Simulation summary

Calculations on hafnium zirconium carbide (HfZr2C3) in P-3m1, #164 with r²SCAN yield a formation energy from the elements of -1.0 eV per atom.
Calculations on titanium carbide (Ti6C5) in P-3m1, #164 with PBEsol yield a V/N of 11 Å3/atom.
With PBEsol, harmonic, we obtain for perovskite ZnKF3 in Pm-3m, #221 (element: F) a lowest zone-centre optic phonon wavenumber calculated with PBEsol (negative when imaginary) of 119 cm⁻¹, a GGA-PBEsol frequency of the top Gamma-point phonon excluding the LO shift of 413 cm⁻¹, a minimum phonon wavenumber over wave vectors that double the unit cell (DFT-PBEsol, negative when imaginary) of 41 cm⁻¹, a largest imaginary phonon frequency from PBEsol (shown as negative, 0 if none) of 0 cm⁻¹, a maximum phonon frequency (PBEsol) of 519 cm⁻¹ and a ⟨ωph⟩ from PBEsol of 204 cm⁻¹. In the lab, it shows a highest zone-centre phonon of 408 cm⁻¹ (at room temperature, by infrared reflectivity, on a single crystal).
With r²SCAN, we obtain for a (01-12) slab of copper germanide (Cu5Ge) in R32, #155 a WF of 4.6 eV.
With r²SCAN+rVV10, we obtain for zinc blende ZnSe(110) in F-43m, #216 an ionization potential (IP) of 6.0 eV. In experiments on it, the ionisation energy is 6.82 eV ((110) face, photothreshold).
With an optimally tuned hybrid (PBE-based), we obtain for PtSi3P2 in P1 a tuned SR EXX fraction of 17.1 % and a Wannier function spread (tuning orbital) of 1.34 Å².
With HSE06, we obtain for neodymium palladium oxide (Nd2Pd2O5) in P4_2/m, #84 a V/N of 13 Å3/atom.
With r²SCAN+rVV10, we obtain for magnesium cadmium zinc telluride (MgCd2ZnTe4) in I-4, #82 a lattice contribution to the thermal conductivity at room temperature, maximized over direction (Boltzmann equation, r2SCAN functional) of 4.85 W/m·K.